Ta2NbWRu2 in Cmmm was studied in DFT-HSE06, where its density of states within about 0.2 eV of the Fermi level equals 0.383 states/eV per atom.

TiTa3 in Cmcm was studied in LAK, where its density of states within about 0.2 eV of the Fermi level equals 1.452 states/eV per atom.

Sc4S3 in R-3m was studied in DFT (LDA), where its density of states within about 0.2 eV of the Fermi level equals 0.608 states/eV per atom.

Zr2S3Te in P3m1 was studied in MGGAC, where its density of states within about 0.2 eV of the Fermi level equals 0.170 states/eV per atom.

Within DFT-PBEsol, Lu4SnC2Sb in P-6m2 is found to have a density of states within about 0.2 eV of the Fermi level of 0.329 states/eV per atom.

orthorhombic In2S (indium(I) sulfide) in No. 63 (biaxially strained by -4.5% in the (001) plane, cell otherwise fixed) was studied in optB86b-vdW, where its density of states within about 0.2 eV of the Fermi level equals 0.232 states/eV per atom.

Within DFT-HSE06, tetragonal HfAs2 (hafnium diarsenide) in No. 129 is found to have a density of states within about 0.2 eV of the Fermi level of 0.282 states/eV per atom.

Within vdW-DF3-opt2, orthorhombic Si3C in No. 44 is found to have a density of states within about 0.2 eV of the Fermi level of 0.134 states/eV per atom.

Within DFT-HSE06, Y2NS in P63/mmc (on the lattice of Sc2NS) is found to have a density of states within about 0.2 eV of the Fermi level of 0.256 states/eV per atom.

Within r²SCAN+rVV10, orthorhombic CuY2Ge in No. 38 is found to have a density of states within about 0.2 eV of the Fermi level of 0.639 states/eV per atom and a mean Fermi velocity of 2.646 10⁵ m/s.

Within SCAN, Heusler SnPd2Hf is found to have a density of states within about 0.2 eV of the Fermi level of 0.374 states/eV per atom and a mean Fermi velocity of 5.669 10⁵ m/s.

Within DFT-r2SCAN, tetragonal GaAgMg6 in No. 139 is found to have a density of states within about 0.2 eV of the Fermi level of 0.322 states/eV per atom.

Within vdW-DF2, tetragonal YLaSbO2 in No. 107 is found to have a density of states within about 0.2 eV of the Fermi level of 0.181 states/eV per atom.

ZnSe in Fm-3m was studied in DFT-HSE06, where its density of states within about 0.2 eV of the Fermi level equals 0.153 states/eV per atom and its mean Fermi velocity equals 3.958 10⁵ m/s.

Within DFT-r2SCAN, full-Heusler SnCo2Mn ([110] axis strained uniaxially by -3%) is found to have a density of states within about 0.2 eV of the Fermi level of 0.409 states/eV per atom, a mean Fermi velocity of 5.014 10⁵ m/s, a spin polarisation near the Fermi level of 24.82 %, a largest spin moment on one atom of 3.434 μB, an energy relative to the unstrained cell of 9.103 meV/atom and a uniaxial stress, positive in tension of -7.371 GPa. Experiment gives unstrained SnCo2Mn (L2_1, Fm-3m) an ordered moment of 3.6 μB (for Mn).

Within optB88-vdW, tetragonal MgNbTi2 in No. 123 is found to have a density of states within about 0.2 eV of the Fermi level of 1.311 states/eV per atom and a mean Fermi velocity of 2.559 10⁵ m/s.

Within SCAN+rVV10, cubic Zn4HfZr in No. 216 is found to have a density of states within about 0.2 eV of the Fermi level of 1.154 states/eV per atom.

IrZnGa in P-62m was studied in r²SCAN-L, where its density of states within about 0.2 eV of the Fermi level equals 0.379 states/eV per atom.

orthorhombic Ca2CuO3 (dicalcium cuprate) in No. 71 ([100] axis strained uniaxially by -3%) was studied in mTASK, where its density of states within about 0.2 eV of the Fermi level equals 0.106 states/eV per atom.

MoB3 in R-3m (+2.4% biaxial strain in the (0001) plane) was studied in DFT-r2SCAN, where its density of states within about 0.2 eV of the Fermi level equals 0.116 states/eV per atom, its energy relative to the unstrained cell equals 19.40 meV/atom and its mean in-plane stress, positive in tension equals 13.69 GPa.

rhombohedral ZrHf2N2 in No. 166 was studied in OFR2, where its density of states within about 0.2 eV of the Fermi level equals 0.335 states/eV per atom.

Within MN15-L, tetragonal GaMnV in No. 107 (+1.5% strain along the [001] axis, no transverse cell relaxation) is found to have a density of states within about 0.2 eV of the Fermi level of 0.934 states/eV per atom and a mean Fermi velocity of 2.463 10⁵ m/s.

tetragonal Al5RhRu4 in No. 123 was studied in optB88-vdW, where its density of states within about 0.2 eV of the Fermi level equals 0.676 states/eV per atom.

Within DFT-PBEsol, PdInNiSn2 in P3m1 is found to have a density of states within about 0.2 eV of the Fermi level of 0.544 states/eV per atom, a shear modulus (Hill average) of 20.60 GPa, a Young's modulus (Hill average) of 57.91 GPa, an elastic constant C11 of 125.5 GPa, an elastic constant C12 of 94.95 GPa and an elastic constant C13 of 84.92 GPa.

Within OFR2, orthorhombic Zr2Hf2CN3 in No. 47 is found to have a density of states within about 0.2 eV of the Fermi level of 0.302 states/eV per atom.

Within mBEEF, cubic InRh2Cd in No. 225 is found to have a density of states within about 0.2 eV of the Fermi level of 0.348 states/eV per atom and a mean Fermi velocity of 6.468 10⁵ m/s.

L12 MnPt3 in Pm-3m was studied in DFT-HSE06, where its density of states within about 0.2 eV of the Fermi level equals 0.455 states/eV per atom, its spin polarisation near the Fermi level equals 17.17 % and its largest spin moment on one atom equals 4.272 μB. When it is measured, the ordered moment is 3.6 μB (for Mn, 77 K, neutron diffraction with magnetization).

rhombohedral Al4P3As in No. 166 was studied in DFT-r2SCAN, where its density of states within about 0.2 eV of the Fermi level equals 0.246 states/eV per atom, its shear modulus (Hill average) equals 63.48 GPa, its Young's modulus (Hill average) equals 158.1 GPa, its elastic constant C11 equals 190.0 GPa, its elastic constant C12 equals 62.65 GPa and its elastic constant C13 equals 60.57 GPa.

Within DFT (LDA), orthorhombic PtRuMoW in No. 47 (using the NbMoRuPt cell parameters) is found to have a density of states within about 0.2 eV of the Fermi level of 0.596 states/eV per atom and a mean Fermi velocity of 5.545 10⁵ m/s.

Within WC, cubic AlCuNiTa in No. 216 is found to have a density of states within about 0.2 eV of the Fermi level of 0.476 states/eV per atom, a mean Fermi velocity of 4.416 10⁵ m/s, a shear modulus (Hill average) of 60.90 GPa, a Young's modulus (Hill average) of 165.5 GPa, an elastic constant C11 of 234.1 GPa and an elastic constant C12 of 176.0 GPa.

Within DFT-r2SCAN, cubic Cu2Sb (dicopper antimonide) in No. 225 is found to have a density of states within about 0.2 eV of the Fermi level of 0.361 states/eV per atom and a mean Fermi velocity of 9.365 10⁵ m/s.

VMn3Ga2C2 in P3m1 was studied in DFT-HSE06, where its density of states within about 0.2 eV of the Fermi level equals 0.246 states/eV per atom, its spin polarisation near the Fermi level equals -25.97 % and its largest spin moment on one atom equals 3.399 μB.